rock-salt PbTe (Fm-3m, cubic)
functional: r²SCAN
atomic volume: 34.7 Å^3/atom
measured: volume 33.90 Å³/atom (diffraction)

PbSnGe2Se4 (Pm, monoclinic)
functional: LDA
atomic volume: 24.1 Å^3/atom

Ru2PtNi (P2/m)
functional: optB88-vdW
atomic volume: 13.7 Å^3/atom

Ni (P63/mmc)
functional: PBEsol
atomic volume: 10.4 Å^3/atom
measured: Ni (Fm-3m): volume 10.94 Å³/atom (293 K, diffraction)

ordered In0.8Ga0.2P0.2As0.8 (R3m, rhombohedral), +2.4% [0001] uniaxial strain
functional: PET-OMat-S (machine-learned potential)
atomic volume: 28.2 Å^3/atom

rock-salt SnSe
functional: SevenNet-l3i5 (machine-learned potential)
atomic volume: 27.8 Å^3/atom
measured: volume 27.27 Å³/atom (diffraction)

AuPt (P-6m2, hexagonal)
functional: PBE+rVV10L
atomic volume: 16.5 Å^3/atom

Pt6CoMn (Pmm2, orthorhombic)
functional: MACE-MPA-0 (machine-learned potential)
atomic volume: 15.0 Å^3/atom

TiMoIr3Co3 (P-4m2), +2% biaxial strain in the (001) plane
functional: PBE
atomic volume: 13.5 Å^3/atom

NaTl-type InLi
functional: r²SCAN
atomic volume: 19.8 Å^3/atom
measured: volume 19.53 Å³/atom (diffraction)

ordered Mg0.5Zn0.5O (Cmmm, orthorhombic), input structure: orthorhombic Cmmm, polymorph 1
functional: PET-MAD-S 1.6+D3(BJ) (machine-learned potential)
atomic volume: 12.2 Å^3/atom

InBC (P6_3/mmc, hexagonal)
functional: PET-OMAD-S (machine-learned potential)
atomic volume: 12.3 Å^3/atom

ordered Cd0.5Zn0.5S (P3m1, trigonal), biaxially strained by +3% in the (0001) plane
functional: Stillinger-Weber (force field)
atomic volume: 23.0 Å^3/atom

2H-WSe2 (P6_3/mmc, hexagonal), P = 1.5 GPa
functional: GFN1-xTB (tight binding)
atomic volume: 18.3 Å^3/atom
measured: WSe2 (P63/mmc) at ambient pressure: volume 20.15 Å³/atom (diffraction)

Nb2SnNiO8 (C2/m, monoclinic), biaxially strained by +1% in the (001) plane
functional: PBE
atomic volume: 14.2 Å^3/atom

InYN2 (Imm2, orthorhombic)
functional: PBE
atomic volume: 14.0 Å^3/atom

Ir2GeSi2 (I4/mmm, tetragonal)
functional: r²SCAN
atomic volume: 16.0 Å^3/atom

RhIr (Pmmm, orthorhombic), -0.5% [001] uniaxial strain
functional: PET-MAD-S 1.6 (machine-learned potential)
atomic volume: 14.0 Å^3/atom

ordered In0.875Al0.125P0.375Sb0.625 (P3m1, trigonal), biaxially strained by +1.6% in the (0001) plane
functional: PET-OMAD-S (machine-learned potential)
atomic volume: 30.9 Å^3/atom

ordered AlSb0.5As0.5 (P-4m2, tetragonal), P = 4 GPa
functional: rSCAN
atomic volume: 24.6 Å^3/atom

Zn5MnO6 (Cm, monoclinic)
functional: PBE
remark: not the ground state
atomic volume: 12.5 Å^3/atom

Al4Ga3As7 (R3m, rhombohedral), ordered, space group R3m, 14% unlike pairs
functional: GFN1-xTB (tight binding)
atomic volume: 22.6 Å^3/atom

WMoS2Te2 (P-6m2), at 4 GPa
functional: LDA
atomic volume: 19.3 Å^3/atom

Zr3Hf2CN4 (I4mm, tetragonal), -1% [110] uniaxial strain
functional: PBE
atomic volume: 12.1 Å^3/atom

C15 V2Zr, biaxially strained by +2.4% in the (001) plane
functional: PBEsol
atomic volume: 16.1 Å^3/atom
measured: unstrained V2Zr (Fd-3m): volume 17.15 Å³/atom (diffraction)

ordered AlP0.25As0.5Sb0.25 (Pmm2, orthorhombic)
functional: PBEsol
atomic volume: 23.7 Å^3/atom

ZrAs (Fm-3m, cubic)
functional: PET-MAD-S 1.6 (machine-learned potential)
atomic volume: 20.4 Å^3/atom
measured: ZrAs (P63/mmc): volume 20.16 Å³/atom (diffraction)

ordered In0.5Ga0.5P0.5As0.5 (Pc, monoclinic), ordered, space group P1, 50% unlike pairs
functional: PBE
atomic volume: 25.0 Å^3/atom

Al3Ga4N7 (R3m, rhombohedral)
functional: PET-OMat-S (machine-learned potential)
atomic volume: 11.3 Å^3/atom

S (P3_121, trigonal), biaxially strained by +1.5% in the (0001) plane
functional: revPBE+D3
atomic volume: 26.2 Å^3/atom
measured: unstrained S (Fddd): volume 25.76 Å³/atom (298 K, diffraction)

SnPdZr (F-43m, cubic), biaxially strained by +1.5% in the (111) plane
functional: r²SCAN
atomic volume: 21.9 Å^3/atom
measured: unstrained SnPdZr (F-43m): volume 21.05 Å³/atom (diffraction)

CdLi2SiS4 (I-4, tetragonal), -1% [001] uniaxial strain
functional: PBE
atomic volume: 21.2 Å^3/atom